Simulation summary

| compound | symmetry | system | experiment | functional | result |
|---|---|---|---|---|---|
| Ga1 In3 Sb4 | P$\bar{4}$3m | - | - | MACE-MPA-0+D3(BJ) (machine-learned potential) | G$_{VRH}$ 18.77 GPa; Hill Young's modulus E$_{H}$ 49.73 GPa; elastic constant C$_{11}$ 61.23 GPa; elastic constant C$_{12}$ 40.26 GPa; elastic constant C$_{44}$ 27.72 GPa; ν$_{VRH}$ 0.325 |
| Al1 Ga3 In4 N7 Sb1 | Pm | - | - | PET-MAD-S 1.6 (machine-learned potential) | G$_{VRH}$ 64.67 GPa; Hill Young's modulus E$_{H}$ 167.3 GPa |
| gallium(III) phosphate (GaPO$_{4}$) | I$\bar{4}$ | - | - | MACE-MPA-0 (machine-learned potential) | G$_{VRH}$ 20.72 GPa; Hill Young's modulus E$_{H}$ 48.21 GPa; elastic constant C$_{11}$ 59.95 GPa; elastic constant C$_{12}$ -12.17 GPa; elastic constant C$_{13}$ 18.19 GPa; elastic constant C$_{33}$ 53.27 GPa |
| Nb5 W1 | P2/m | - | - | MACE-MPA-0 (machine-learned potential) | G$_{VRH}$ 26.48 GPa; Hill Young's modulus E$_{H}$ 76.08 GPa; ν$_{VRH}$ 0.437; longitudinal wave velocity of the polycrystalline aggregate 4.838 km s⁻¹; v$_{t}$ (polycrystal) 1.623 km s⁻¹; Debye temperature Θ$_{D}$ from the average sound velocity 210.3 K |
| B4 Cd1 Si1 | Pmmm | - | - | PET-MAD-S 1.6 (machine-learned potential) | G$_{VRH}$ 46.35 GPa; Hill Young's modulus E$_{H}$ 125.8 GPa; ν$_{VRH}$ 0.357; longitudinal wave velocity of the polycrystalline aggregate 6.464 km s⁻¹; v$_{t}$ (polycrystal) 3.044 km s⁻¹; Debye temperature Θ$_{D}$ from the average sound velocity 470.8 K |
| Gd1 K1 Ru2 S6 | P4/mmm | - | - | PET-OMat-S (machine-learned potential) | G$_{VRH}$ 23.40 GPa; Hill Young's modulus E$_{H}$ 64.58 GPa; elastic constant C$_{11}$ 113.0 GPa; elastic constant C$_{12}$ 67.12 GPa; elastic constant C$_{13}$ 75.44 GPa; elastic constant C$_{33}$ 162.5 GPa |
| Ca2 Ge1 O6 Ti1 | R3 | - | - | MACE-MPA-0 (machine-learned potential) | G$_{VRH}$ 58.24 GPa; Hill Young's modulus E$_{H}$ 152.8 GPa; elastic constant C$_{11}$ 258.7 GPa; elastic constant C$_{12}$ 120.0 GPa; elastic constant C$_{13}$ 67.38 GPa; elastic constant C$_{33}$ 209.0 GPa |
| Hf1 Pt1 Si1 | F$\bar{4}$3m | - | - | PET-OMat-S+D3(BJ) (machine-learned potential) | G$_{VRH}$ 72.54 GPa; Hill Young's modulus E$_{H}$ 190.0 GPa; elastic constant C$_{11}$ 247.6 GPa; elastic constant C$_{12}$ 125.9 GPa; elastic constant C$_{44}$ 81.59 GPa; ν$_{VRH}$ 0.310 |
| N8 Si1 Zr5 | I$\bar{4}$ | - | - | PET-OMat-S (machine-learned potential) | G$_{VRH}$ 31.35 GPa; Hill Young's modulus E$_{H}$ 85.94 GPa; elastic constant C$_{11}$ 147.7 GPa; elastic constant C$_{12}$ 131.7 GPa; elastic constant C$_{13}$ 62.53 GPa; elastic constant C$_{33}$ 190.4 GPa |
| lead monoselenide (PbSe) | Fm$\bar{3}$m | with the lattice vectors of PbS | unstrained PbSe (Fm-3m): shear modulus = 25.3 GPa (300 K, from measured sound speeds, ultrasonic pulse-echo), Young's modulus = 64.3 GPa (polycrystal, PECS sintered, resonant ultrasound spectroscopy), C44 = 15.91 GPa (298 K), Poisson's ratio = 0.27 (polycrystal); unstrained PbSe (rock salt, Fm-3m): C11 = 123.7 GPa (298 K), C12 = 19.7 GPa (77.4 K) | MS2 | G$_{VRH}$ 35.64 GPa; Hill Young's modulus E$_{H}$ 93.22 GPa; elastic constant C$_{11}$ 209.9 GPa; elastic constant C$_{12}$ 16.38 GPa; elastic constant C$_{44}$ 15.47 GPa; ν$_{VRH}$ 0.308 |
| AgMgAsS3 | Cc | - | - | MACE-MPA-0 (machine-learned potential) | G$_{VRH}$ 13.73 GPa; Hill Young's modulus E$_{H}$ 36.40 GPa; ν$_{VRH}$ 0.326; longitudinal wave velocity of the polycrystalline aggregate 3.820 km s⁻¹; v$_{t}$ (polycrystal) 1.942 km s⁻¹; Debye temperature Θ$_{D}$ from the average sound velocity 227.7 K |
| B3 Ga1 P4 | P$\bar{4}$3m | - | - | GFN1-xTB (tight binding) | G$_{VRH}$ 78.27 GPa; Hill Young's modulus E$_{H}$ 193.9 GPa; elastic constant C$_{11}$ 209.3 GPa; elastic constant C$_{12}$ 80.86 GPa; elastic constant C$_{44}$ 89.33 GPa; ν$_{VRH}$ 0.239 |
| Si5 Sn1 | P3m1 | - | - | DFT (PBEsol) | G$_{VRH}$ 44.32 GPa; Hill Young's modulus E$_{H}$ 112.0 GPa; elastic constant C$_{11}$ 137.6 GPa; elastic constant C$_{12}$ 54.76 GPa; elastic constant C$_{13}$ 39.51 GPa; elastic constant C$_{33}$ 166.3 GPa |
| cubic cadmium(II) selenide | F$\bar{4}$3m | - | CdSe (F-43m): Young's modulus = 53 GPa (film, on GaSb (211)B substrate, nanoindentation); CdSe (P63mc): shear modulus = 15.29 GPa (polycrystal, 295 K, from pulse-echo speeds of sound) | PBE+D3(BJ) | G$_{VRH}$ 13.78 GPa; Hill Young's modulus E$_{H}$ 37.81 GPa; elastic constant C$_{11}$ 59.34 GPa; elastic constant C$_{12}$ 43.96 GPa; elastic constant C$_{44}$ 20.37 GPa |
| As1 Ca4 Nb1 S8 | C2/m | - | - | PET-MAD-S 1.6 (machine-learned potential) | G$_{VRH}$ 25.70 GPa; Hill Young's modulus E$_{H}$ 67.04 GPa |
| Co1 Cu2 Ni2 | R$\bar{3}$m | - | - | EAM (force field) | G$_{VRH}$ 69.08 GPa; Hill Young's modulus E$_{H}$ 179.0 GPa; elastic constant C$_{11}$ 266.8 GPa; elastic constant C$_{12}$ 101.3 GPa; elastic constant C$_{13}$ 76.06 GPa; elastic constant C$_{33}$ 272.2 GPa |
| B1 In1 N4 Sc2 | P4/mmm | - | - | SevenNet-0 (machine-learned potential) | G$_{VRH}$ 77.77 GPa; Hill Young's modulus E$_{H}$ 195.1 GPa; elastic constant C$_{11}$ 236.2 GPa; elastic constant C$_{12}$ 48.20 GPa; elastic constant C$_{13}$ 83.26 GPa; elastic constant C$_{33}$ 308.8 GPa |
| Co3 Cu5 Ru2 | P$\bar{6}$m2 | - | - | PET-OMat-S (machine-learned potential) | G$_{VRH}$ 77.48 GPa; Hill Young's modulus E$_{H}$ 200.8 GPa; elastic constant C$_{11}$ 286.7 GPa; elastic constant C$_{12}$ 117.3 GPa; elastic constant C$_{13}$ 95.49 GPa; elastic constant C$_{33}$ 287.9 GPa |
| Cd3 Hg1 S3 Se1 | P3m1 | - | - | Stillinger-Weber (force field) | G$_{VRH}$ 34.23 GPa; Hill Young's modulus E$_{H}$ 86.10 GPa; elastic constant C$_{11}$ 106.9 GPa; elastic constant C$_{12}$ 36.29 GPa; elastic constant C$_{13}$ 33.48 GPa; elastic constant C$_{33}$ 112.9 GPa |
| elpasolite K$_{2}$LiScF$_{6}$ | Fm$\bar{3}$m | at a pressure of 6 GPa | - | MACE-MPA-0 (machine-learned potential) | G$_{VRH}$ 36.28 GPa; Hill Young's modulus E$_{H}$ 92.10 GPa; elastic constant C$_{11}$ 111.4 GPa; elastic constant C$_{12}$ 44.12 GPa; elastic constant C$_{44}$ 38.14 GPa; ν$_{VRH}$ 0.269 |
| cinnabar-type cadmium(II) telluride | - | with the lattice vectors of HgTe | unstrained CdTe (F-43m): shear modulus = 14.2 GPa, Young's modulus = 36.5 GPa (polycrystal, 298 K, hot-pressed), Debye temperature = 160.8 K (from elastic constants, limit T to 0 K); unstrained CdTe (zincblende, F-43m): transverse speed of sound = 1.7 km/s (300 K) | BLYP+D3(BJ) | G$_{VRH}$ 23.06 GPa; Hill Young's modulus E$_{H}$ 57.58 GPa; elastic constant C$_{33}$ 74.45 GPa; elastic constant C$_{44}$ 26.47 GPa; v$_{t}$ (polycrystal) 1.823 km s⁻¹; Debye temperature Θ$_{D}$ from the average sound velocity 196.7 K |
| ThPt2Ge2 | P4/nmm | - | - | PET-OMat-S (machine-learned potential) | G$_{VRH}$ 23.49 GPa; Hill Young's modulus E$_{H}$ 66.82 GPa; elastic constant C$_{11}$ 179.5 GPa; elastic constant C$_{12}$ 114.1 GPa; elastic constant C$_{13}$ 130.1 GPa; elastic constant C$_{33}$ 185.7 GPa |
| Janus SnSSe | P3m1 | - | - | PBE+D3(BJ) | G$_{VRH}$ 21.27 GPa; Hill Young's modulus E$_{H}$ 53.12 GPa; elastic constant C$_{11}$ 113.2 GPa; elastic constant C$_{12}$ 30.82 GPa; elastic constant C$_{13}$ 15.54 GPa |
| CoF2 | P42/mnm | - | shear modulus = 39.22 GPa (rutile, 298 K, Hill average from single-crystal elastic constants, resonance), Poisson's ratio = 0.347 (rutile, 298 K, Hill average from single-crystal elastic constants, ultrasonic pulse), longitudinal speed of sound = 5.916 km/s (rutile, 298 K, isotropic Hill average from single-crystal elastic constants, ultrasonic pulse), transverse speed of sound = 2.922 km/s (rutile, 298 K, isotropic Hill average from single-crystal elastic constants, resonance), Debye temperature = 422.5 K (rutile, 298 K, from elastic constants, from Hill average sound velocities at room temperature, ultrasonic pulse) | SevenNet-l3i5 (machine-learned potential) | G$_{VRH}$ 25.61 GPa; Hill Young's modulus E$_{H}$ 70.41 GPa; ν$_{VRH}$ 0.375; longitudinal wave velocity of the polycrystalline aggregate 5.381 km s⁻¹; v$_{t}$ (polycrystal) 2.408 km s⁻¹; Debye temperature Θ$_{D}$ from the average sound velocity 351.8 K |